Calculations on SmRb3Sb2 [Ibam, No. 72] with the Hubbard-I limit (on PBEsol, with multiplets scaled to measurement) yield a f-ion oxidation state (Hubbard-I) of 3 and an energy to transfer an electron from the valence band to the f shell (Hubbard-I) of 1.3 eV.